Computed values

SnGeSi [#156], uniaxially strained by -1% along [11-20] by DFT-PBEsol -> V/N 25.4 A^3/atom
ordered CoGe0.5Si0.5 [#123] by SCAN -> total magnetic moment per atom 0.38 μ_B/atom
ZrWTaC3 [P3m1] by DFT-PBEsol -> ρ_calc 12.15 g/cc, mean NN distance 2.216 Å, a-axis length 3.165 Å, unit-cell parameter c 7.750 Å, ⟨d⟩ from the Zr site to its 6 NNs 2.304 Å
ordered Mg0.8Cd0.2S [#160] by MACE-MPA-0 (machine-learned potential) -> compression modulus 55 GPa
Ag [Fm-3m] by AM05 -> V/N 16.6 A^3/atom; vs measured: volume 17.05 Å³/atom (293 K, diffraction)
ordered Ga0.75Al0.25Te0.125Se0.875 [#156] by DFT (LDA) -> mh* (harmonic average over directions) 0.265 mₑ
VSn3S8 [#10], uniaxially strained by +0.75% along [100] by DFT (LDA) -> density of states within about 0.4 eV of the Fermi energy 0.352 states/eV per atom, degree of spin polarisation around EF 36.65 %, largest local spin magnetic moment μ_spin 0.697 μB
PbSi2N4 [#9] by HSE06@PBE -> calculated minimum vertical band gap 2.158 eV
AuBiSe2 [P3m1] by rev-vdW-DF2 -> density of states within about 0.2 eV of the Fermi energy 0.273 states/eV per atom, mean carrier speed at the Fermi energy 4.178 10⁵ m/s
MnGa4 [#229] by DFT-PBE -> a-axis length 5.616 Å, ρ_calc 6.260 g/cc, mean NN distance 2.432 Å, shortest Ga–neighbor distance in the first coordination shell 2.432 Å, maximum first-shell bond length around gallium 2.432 Å; vs measured: a = 5.596 Å (cubic PtHg4 type, 300 K, powder X-ray diffraction)
ordered Ga0.5Al0.5N [#156], at 0.5 GPa by PET-OMat-S (machine-learned potential) -> softest optical mode frequency at q = 0 (negative if unstable) 184.2 cm^-1
yavapaiite-type BaGeP2O8 [C2/m], -2% uniaxial strain along [100] by DFT-PBE (remark: doubtful) -> mh* (harmonic average over directions) 2.250 mₑ
Ti4NbN5 [R-3m] by PET-OMAD-S (machine-learned potential) -> V/N 9.5 A^3/atom
ordered In0.75Ga0.25P0.5As0.5 [#8], under biaxial strain of -0.8% in the (010) plane by DFT-PBE -> a-axis length 13.85 Å, unit cell dimension b 4.227 Å, unit-cell parameter c 7.264 Å, ρ_calc 4.963 g/cc, mean NN distance 2.512 Å, shortest As–neighbor distance in the first coordination shell 2.504 Å
ordered GeS0.25Se0.75 [#6], +3.6% [100] uniaxial strain, lateral dimensions fixed by rVV10 -> total energy per atom referenced to zero strain 3.181 meV/atom, uniaxial stress σ (positive in tension) 1.108 GPa
Nb6PbSn [Pm-3] by DFT-PBE -> a-axis length 5.342 Å, ρ_calc 9.623 g/cc, mean NN distance 2.706 Å
Fe2CoPt [#99] by DFT-PBEsol -> density of states within about 0.4 eV of the Fermi energy 0.869 states/eV per atom, degree of spin polarisation around EF -45.01 %, largest local spin magnetic moment μ_spin 2.863 μB
δ′-LiAl3 [Pm-3m], +1.5% uniaxial strain along [111] by DFT (LDA) -> softest optical mode frequency at q = 0 (negative if unstable) 212.8 cm^-1
VMoC2 [#123] by DFT (r2SCAN) -> calculated band gap 0.00 eV
delafossite CuTaN2, uniaxially strained by -3% along [1-100] by DFT-PBE -> V/N 12.4 A^3/atom; vs measured: unstrained CuTaN2 (R-3m): volume 12.38 Å³/atom (293 K, diffraction)
cobalt blue (CoAl2O4), under biaxial strain of +2.4% in the (001) plane by PBE+U -> total magnetic moment per atom 0.00 μ_B/atom
ZrMoN2 [#164] by DFT (r2SCAN) -> ΔEf -0.98 eV atom⁻¹
Al7As6Sb [#160] by PET-OMAD-S (machine-learned potential) -> softest optical mode frequency at q = 0 (negative if unstable) 35.31 cm^-1
Pb3GeSe4, isolated sheet by DFT-PBEsol -> calculated band gap 0.94 eV